Hf2TaGe2 in P4/mbm
functional: r2SCAN, for the best-conducting or the mean polarisation
remark: above a zero of ε1 at 0.82 eV that is too damped to count
energy ħω_pl of the lowest plasma resonance (highest-conductivity or mean polarisation): 19.15 eV

open-framework Si (Si24)
functional: HSE06
calculated E_gap: 1.03 eV
measured: band gap = 1.29 eV (powder, optical absorption edge)